Computed values

- simple cubic arsenic: PBE+D3(BJ) isotropic aggregate V_P 4.726 km/s, transverse wave speed c_T in a polycrystalline solid 2.576 km/s, Debye temperature from elastic constants 317.9 K [expt.: As (rhombohedral, R-3m): Debye temperature 275 K (298 K, calorimetric)]
- FeNi (R-3m): DFT-PBE E_form 0.01 eV per atom
- delafossite CuScO2 (R-3m): DFT-PBE atomic volume 13.0 Å³ per atom [expt.: volume 12.75 Å³/atom (diffraction)]
- Cs4CdPb3Br12 (Im-3m), under biaxial strain of -1.2% in the (001) plane: SCAN calculated minimum direct band gap 2.600 eV
- InBN2 (R3m): DFT-r2SCAN m_h* (harmonic average over directions) 0.362 m_e
- Ni2InSb (Pmn21), -3% uniaxial strain along [001]: DFT-r2SCAN N(E) within ~0.2 eV of E_F 0.423 states/eV per atom
- KLaZr2O6 (P4/mmm): DFT-PBE calculated density 5.280 g/cm3, average nearest-neighbour interatomic distance 2.239 angstrom, lattice constant a 4.140 angstrom, lattice constant c 8.375 angstrom, average Zr-site bond length (6 nearest neighbors) 2.093 angstrom
- WMoRuO9 (P4mm), under biaxial strain of +2% in the (110) plane, other dimensions fixed: DFT-PBEsol calculated band-gap energy 0.00 eV